Computed values

Within r2SCAN, the (201) face of Rh$_{5}$V$_{2}$Ge (Pbam, no. 55) is found to have a work function of 4.84 eV.
Within r²SCAN+rVV10, ditungsten nitride (P6$_{3}$/mmc, no. 194) is found to have a ΔH$_{f}$ of -0.30 eV per atom. In experiments on W2N (face-centred cubic, Fm-3m), the formation enthalpy is -17.2 kcal/mol.
The (001) face of Ni$_{7}$Co$_{4}$Fe (P$\bar{1}$, no. 2) was studied in r2SCAN, where its r²SCAN adsorption energy of H$_{2}$O equals -0.54 eV, its r²SCAN adsorption energy of NH$_{3}$ equals -0.85 eV and its r2SCAN adsorption energy difference (H$_{2}$O minus NH$_{3}$) equals 0.319 eV.
Mo$_{7}$MnCu$_{16}$O$_{32}$ (P1, no. 1) was studied in r2SCAN, where its ΔH$_{f}$ equals -1.34 eV per atom.
Within r²SCAN, against HSE06's band edges, the Zn$_{i}$ defect in AlGa$_{3}$O$_{6}$ (P$\bar{1}$, no. 2) is found to have a depth of the defect's deepest level from the nearer band edge of 0.99 eV.
InGaBi2 (I-42d) was studied in r²SCAN+rVV10, where its elongation of the equilibrium morphology equals 1, its flatness of the Wulff polyhedron equals 1.02, its surface area fraction of the dominant form on the equilibrium crystal shape equals 47 %, its mean specific surface energy of the Wulff polyhedron equals 0.482 J m⁻², its ΔE$_{f}$ (5 nm particle) equals 0.118 eV per atom and its ECS sphericity equals 0.94.
Within PBEsol, Ti$_{15}$GaO$_{32}$ (P$\bar{4}$m2, no. 115) is found to have a G of 55 GPa and a tensile modulus of 150 GPa.
Within r2SCAN, Sr3Ga2As4 (C2/c) is found to have a D$_{calc}$ of 4.78 g/cm3, an E$_{compound}$ − E$_{competing}$ phases of -6 meV per atom and a cohesion energy of 3.56 eV per atom. Experiment gives Sr3Ga2As4 (C2/c) a density of 4.847 g/cm³ (single crystal, 200 K, calculated from X-ray cell).
CdAsP (I212121) was studied in HSE06+D3, where its V/N equals 22.4 A^3/atom.
Al$_{4}$Mn$_{13}$Ge$_{2}$Sb$_{2}$O$_{28}$ (C2/m, no. 12) was studied in r²SCAN+U, where its V/N equals 11.9 A^3/atom.
Within r2SCAN, the (310) face of MoTi$_{4}$N$_{4}$ (I4/m, no. 87) is found to have a work function of 3.03 eV.
CuIn2AsTe2 (Cc) was studied in r²SCAN+rVV10, where its bulk modulus equals 53 GPa.
Within r2SCAN, Pd$_{8}$Ge (I4/mmm, no. 139) is found to have a magnetic moment of 0.00 μ_B/atom.
Within HSE06, Sn$_{4}$Te$_{3}$S (Pmn2$_{1}$, no. 31) is found to have a computed E$_{g}$ (direct) of 0.59 eV, a computed band-gap energy (incl. SOC) of 0.39 eV, a D$_{calc}$ of 5.85 g/cm3 and an E$_{compound}$ − E$_{competing}$ phases of 44 meV per atom.
Within r²SCAN+rVV10, Ho$_{2}$SiI$_{2}$ (R$\bar{3}$m, no. 166) is found to have a bulk modulus of 29 GPa.
Within HSE06, LaSiTe3 (P21/c) is found to have a computed electronic band gap of 2.03 eV.
V$_{15}$MnCa$_{16}$O$_{48}$ (P$\bar{1}$, no. 2) was studied in r²SCAN+U, where its D$_{calc}$ equals 4.31 g/cm3 and its E$_{compound}$ − E$_{competing}$ phases equals 13 meV per atom.
Within r²SCAN+rVV10, SnCd$_{2}$Tb (P4/mmm, no. 123) is found to have a G of 43 GPa and a tensile modulus of 106 GPa.
The neutral V$_{Ti}$ defect in Ruddlesden-Popper strontium orthotitanate (I4/mmm, no. 139) was studied in r2SCAN, where its M$_{tot}$(with vacancy) − M$_{tot}$(pristine) equals 0.00 μB.
ScY$_{3}$O$_{6}$ (Ia$\bar{3}$, no. 206) was studied in the study of doping limits (r²SCAN, against HSE06's band edges), where its lowest Fermi level attainable by p-type doping, referenced to the VBM equals 0.70 eV and its n-type pinning energy below the CBM equals -0.10 eV.
TaRb$_{3}$Se$_{4}$ (Pnma, no. 62) was studied in r²SCAN+rVV10, where its ΔH$_{f}$ equals -1.35 eV per atom.
Within r2SCAN, CdCu$_{2}$SiTe$_{2}$S$_{2}$ (C2, no. 5) is found to have a D$_{calc}$ of 5.26 g/cm3, an E$_{compound}$ − E$_{competing}$ phases of 59 meV per atom and a cohesion energy of 3.39 eV per atom.
K$_{2}$TeCl$_{4}$ (I4/mmm, no. 139) was studied in r²SCAN+rVV10, where its computed electronic band gap equals 2.19 eV.
The Mg$_{i}$ defect in Zr$_{4}$N$_{5}$ (C2/m, no. 12) was studied in r2SCAN (remark: with one Zr atom pushed out of its site, with the framework broken), where its binding energy E$_{b}$ of one inserted Mg atom equals 0.97 eV.
perovskite gadolinium chromite was studied in r²SCAN+U, where its V/N equals 11.2 A^3/atom. Measurements on it find a volume of 11.13 Å³/atom (diffraction).
Within r²SCAN+rVV10, Cd$_{8}$Te$_{7}$Se (F$\bar{4}$3m, no. 216) is found to have a D$_{calc}$ of 5.75 g/cm3, an E$_{compound}$ − E$_{competing}$ phases of 7 meV per atom and a cohesion energy of 2.46 eV per atom.
Within r2SCAN, the (211) face of tungsten is found to have a work function of 4.35 eV. In experiments on it, the work function is 4.5 eV ((211) face, photoelectric).
Within the study of a defect (r²SCAN, against HSE06's band edges), the Ag$_{i}$ defect in In$_{4}$GeSe$_{4}$ (Pa$\bar{3}$, no. 205) is found to have an energy of formation of the defect with the Fermi energy at the gap centre, in the growth limit that favours it of 0.44 eV and an interstitial formation energy at mid-gap (elemental reference) of 0.44 eV.
Within r2SCAN, the (001) surface of Zn2VO4 (P4122) (remark: on (001), next to O and Zn) is found to have a r2SCAN activation energy for H$_{2}$ dissociation from the gas phase of 0.752 eV, a H$_{2}$ dissociation barrier relative to the adsorbed molecule at the r2SCAN level of 0.88 eV, a r2SCAN transition-state energy for H$_{2}$ dissociation of 0.75 eV and a r2SCAN energy of H$_{2}$ fragments coadsorbed on neighboring sites of -0.21 eV.
Within PBEsol, the (101) face of Ni$_{5}$GeP (P4/mmm, no. 123) (ISPIN = 1) is found to have a work function of 4.39 eV.
Within PBEsol, Ni$_{2}$LaP$_{2}$ (I4/mmm, no. 139) is found to have a V/N of 14.9 A^3/atom. In experiments on Ni2LaP2 (I4/mmm), the volume is 15.47 Å³/atom (diffraction).
Within RPA, on RPBE's structures, the (001) surface of PrPd2Al (Pnma) is found to have a RPA adsorption energy of H of -0.41 eV.